DFT results

SrLi2GeS2Se2 (space group C2), -2% biaxial strain in the (001) plane by HSE06 => computed lowest direct band-gap energy E_dir 2.626 eV
low-pressure magnesium boron nitride, at 8 GPa by SCAN0 => computed lowest direct band-gap energy E_dir 3.603 eV
potassium thorium bromide (K2ThBr6) (space group P-31m, trigonal) by rev-vdW-DF2 => computed lowest direct band-gap energy E_dir 4.019 eV
In4Ga3P3As4 (space group R3m), +1.5% uniaxial strain along [0001] by PBE0 => computed lowest direct band-gap energy E_dir 1.203 eV, energy relative to the unstrained structure 2.162 meV per atom, uniaxial tensile stress (negative in compression) 1.863 GPa
molybdenum ditelluride (space group P-6m2, hexagonal) by HSE06 => computed lowest direct band-gap energy E_dir 1.495 eV [expt.: MoTe2 (P63/mmc): smallest direct gap = 1.03 eV (room-temperature photoluminescence)]
AgBS2 (space group Cc, monoclinic), at 4 GPa by GW (G₀W₀@r2SCAN) => computed lowest direct band-gap energy E_dir 1.807 eV
Ba2PbS3 (space group P-3m1) by WC => computed lowest direct band-gap energy E_dir 1.930 eV
orthorhombic vanadium pentoxide (space group Pmmn, orthorhombic) by PBE0 => computed lowest direct band-gap energy E_dir 4.507 eV [expt.: smallest direct gap = 2.3 eV (powder, diffuse reflectance)]
rhombohedral germanium telluride by GLLB-SC => computed lowest direct band-gap energy E_dir 1.144 eV
hafnium tungstate (space group P-3m1, trigonal), biaxial ε∥ = +1.6%, (0001) plane by r2SCAN+D3(BJ)-ATM+SOC => computed lowest direct band-gap energy E_dir 4.123 eV
BaSeO4 (space group I41/amd), on the lattice of SrSeO4 by r2SCAN+rVV10 => computed lowest direct band-gap energy E_dir 5.233 eV
Ag2La2Ca2SeS5 (space group Cm, monoclinic) by MS1 => computed lowest direct band-gap energy E_dir 1.224 eV
CsH (space group R3m) by HSE06 => computed lowest direct band-gap energy E_dir 3.362 eV [expt.: CsH (Fm-3m): band gap = 4.4 eV (at zero pressure)]
Li3ClI2 (space group Imm2, orthorhombic), biaxial ε∥ = +0.75%, (001) plane by AM05 => computed lowest direct band-gap energy E_dir 4.319 eV
Ruddlesden–Popper antiperovskite Li7O2Br3 by LDA => computed lowest direct band-gap energy E_dir 4.639 eV
tin (space group Cmcm, orthorhombic) by HSE06 => computed lowest direct band-gap energy E_dir 0.459 eV [expt.: Sn (α, Fd-3m): band gap = 0.0 eV (300 K)]
strontium nitride hydride (space group P-3m1, trigonal) by GW (G₀W₀@r2SCAN) => computed lowest direct band-gap energy E_dir 2.507 eV
hafnium tin sulfide (HfSnS4) (space group P-3m1, trigonal), biaxial ε∥ = +0.5%, (0001) plane by HSE06+D3(BJ) => computed lowest direct band-gap energy E_dir 2.591 eV
Bi3SbS4Br4 (space group P1, triclinic), (100) plane strained biaxially by +2.4%, remaining dimensions unchanged by B1WC => computed lowest direct band-gap energy E_dir 2.559 eV
Pb4SSeTe2 (space group R-3m, rhombohedral) by B3LYP+SOC => computed lowest direct band-gap energy E_dir 0.778 eV
InGaAl2Sb4 (space group P-42m) by MS0 => computed lowest direct band-gap energy E_dir 0.763 eV
yttrium lutetium oxide (YLuO3) (space group Pnma, orthorhombic), (001) plane strained biaxially by +4.5%, remaining dimensions unchanged by HSE06 => computed lowest direct band-gap energy E_dir 5.540 eV
SiGe2S6 (space group Fdd2, orthorhombic) by HSE06 => computed lowest direct band-gap energy E_dir 3.516 eV
rubidium thallium barium bromide (RbTlBa2Br6) (space group R3, rhombohedral), fixed KTlBa2Br6 cell by SOGGA11-X => computed lowest direct band-gap energy E_dir 6.571 eV